| crystal | space group | system | method | remark | result | expt. |
|---|---|---|---|---|---|---|
| La₅In₂As | I4/mcm | neutral As antisite on the In site, 32-atom supercell, elemental reference states | GGA-PBEsol | - | formation energy -1.53 eV | - |
| PdZn₅ | P6̄2m | - | GGA-PBEsol | - | lowest optical phonon at the zone centre (negative if imaginary) 109.2 cm⁻¹ | - |
| Sb₂SSe₂ | C2/m | - | HSE06+D3(BJ) | doubtful: the gap is so narrow that the bands may be crossed or inverted | computed band gap 0.04 eV | Sb2SSe2 (alloy, Pnma): band gap = 1.25 eV (nanostructure, optical absorption) |
| La3Bi2Se | P-3m1 | (10-10) surface, 15.7 Å film | HSE03 | - | work function 3.03 eV | - |
| Fe3Al2Ge | P63/mmc | - | MS-PBEl | - | density of states within about 0.4 eV of the Fermi level 0.421 states/eV per atom; spin polarisation near the Fermi level -34.77 %; largest spin moment on one atom 1.776 μB | - |
| ordered In₀.₅Al₀.₅Se | Cc | S dopant on a Se site (site 2 of 2), on 1 of 16 sublattice sites | GGA-PBEsol | - | lattice constant a 9.630 Å; lattice constant b 8.760 Å; lattice constant c 6.417 Å; mean distance from the doped site to its 2 nearest neighbours 2.280 Å; change in volume per atom -0.487 % | - |
| (001)-oriented Rh₅In₆ surface | Immm | film 20.3 angstroms in thickness | r2SCAN+SOC | doubtful: it includes the strain energy of another functional's geometry | surface energy 1.13 J/m2 | - |
| MgHfAl₂ | P4/mmm | Cu dopant on a Mg site, on 1 of 8 sublattice sites | OFR2 | doubtful: it includes the strain energy of another functional's geometry | substitution energy -0.33 eV | - |
| sodium calcium pyrophosphate (Na₂CaP₂O₇) | P1̄ | neutral vacancy on the Na sublattice (4-fold site), 48-atom supercell | GGA-PBEsol | - | net spin moment of the cell 1 μB; largest spin moment on one atom 0.090 μB | - |
| Hg₂Zn₃S₃Se₂ | R3m | neutral Zn self-interstitial, 40-atom supercell | r²SCAN | - | net spin moment of the cell 0.000 μB; largest spin moment on one atom 0.000 μB | - |
| ordered CuI₀.₇₅Cl₀.₂₅ | P4̄3m | - | GGA-PBEsol | - | volume 24.1 Å³/atom | - |
| MgAu₆Zn₅ | Immm | - | GGA-PBEsol | without LO-TO splitting | highest zone-center phonon frequency 255 cm-1 | - |
| Ag₂CdSnSTe₃ | Cm | Cu dopant on a Cd site, on 1 of 4 sublattice sites | GGA-PBEsol | - | computed gap between filled and empty levels 0.000 eV | - |
| AuAlS₂ | Ibam | Hg dopant on an Al site, on 1 of 8 sublattice sites | r2SCAN-L | - | computed widest gap near the Fermi level 1.724 eV; computed gap between filled and empty levels 0.000 eV | - |
| (0001)-oriented YPt₂Pd₃ surface | R3̄m | film 14.0 angstroms in thickness | GGA-PBEsol | - | work function 4.27 eV | - |
| Y8Pt3PSe4 | R-3m | Co substituting for Pt, 1 in 6 | r²SCAN | - | density of states within about 0.4 eV of the Fermi level 0.616 states/eV per atom | - |